DFT results

Zn2SSe (R3m), (11-20) surface, 5.8 Å film
functional: HSE06@PBE
calculated band gap: 3.15 eV

Ga2AlN3 (Pm)
functional: HSE
calculated band gap: 3.67 eV
observed: Ga2AlN3 (alloy, P63mc): band gap = 4.09 eV (film, photoluminescence peak)

TeSe5 (C2)
functional: PBE0@PBE
remark: doubtful: the step to a band edge, which was taken from another method's bands, may not hold here
calculated band gap: 1.34 eV

Sn3CGe2 (P3m1)
functional: GGA-PBE
calculated band gap: 0.00 eV

Hf2ZrSn3N8 (C2/m)
functional: PBEsol0
calculated band gap: 1.86 eV

α-LiAlO2 (11-20) (R-3m), 8.5 Å film
functional: HSE06@PBE
calculated band gap: 5.18 eV

brizziite (NaSbO3), (10-11) facet, 9.0 Å film
functional: PBE0@PBE
calculated band gap: 4.28 eV
observed: bulk NaSbO3 (ilmenite, R-3): band gap = 3.6 eV

zircon-type HfSiO4 (110), 9.4 Å film
functional: HSE06@PBE
calculated band gap: 6.14 eV
observed: bulk HfSiO4 (amorphous): band gap = 6.0 eV

ordered ZnS0.75Se0.25 (Amm2)
functional: HSE06@PBE
calculated band gap: 2.70 eV

BaAg2SnS4 (001) (I222), 8.3 Å film
functional: GGA-PBE
calculated band gap: 1.29 eV
observed: bulk BaAg2SnS4 (orthorhombic, I222): band gap = 1.88 eV (single crystal)

marcasite-type OsP2 (010), 8.8 Å film
functional: HSE
calculated band gap: 0.68 eV
observed: OsP2 (Pnnm): optical gap = 1.2 eV (at 300 K, by optical reflectance, on a polycrystal)

Mo (110), 19.9 Å film
functional: DFT-LDA
calculated band gap: 0.00 eV
observed: bulk Mo (Im-3m): band gap = 0 eV (a metal, no gap)

RbLi2Au3 (P-3m1)
functional: r2SCAN+SOC
calculated band gap: 0.00 eV

ZrTi2N2O (110) (I4mm), 10.9 Å film
functional: r²SCAN
calculated band gap: 0.00 eV

InGa2PAs2 (100) (Imm2), 8.1 Å film
functional: GGA-PBEsol
calculated band gap: 0.99 eV

Lu2AlGaB8 (010) (Amm2), 9.2 Å film
functional: r²SCAN
calculated band gap: 0.00 eV

FeCo2Zn (P4/mmm), (110) surface, 8.1 Å film
functional: GGA-PBE
calculated band gap: 0.00 eV

TaW2 (001) (Fmmm), 6.8 Å film
functional: GGA-PBEsol
calculated band gap: 0.00 eV

AlSb (I-4m2)
functional: r2SCAN+D3(BJ)
calculated band gap: 1.48 eV
observed: AlSb (zincblende, F-43m): band gap = 1.6 eV (0 K)

chalcopyrite ZnSiP2 (I-42d), (110) surface, 3.8 Å film
functional: r²SCAN
calculated band gap: 1.73 eV
observed: bulk ZnSiP2 (chalcopyrite, I-42d): band gap = 2.07 eV

ordered AlTe0.5Se0.5 (R3m), freestanding sheet, 4 layers
functional: PBE+D3(BJ)
calculated band gap: 1.04 eV

TiMo (001) (P2_1/m), 20.2 Å film
functional: GGA-PBE
calculated band gap: 0.00 eV

Li2NbBiO6 (R-3), (11-20) surface, 7.8 Å film
functional: GGA-PBEsol
calculated band gap: 1.10 eV

Cu2As (100) (P4/nmm), 7.5 Å film
functional: GGA-PBEsol
calculated band gap: 0.00 eV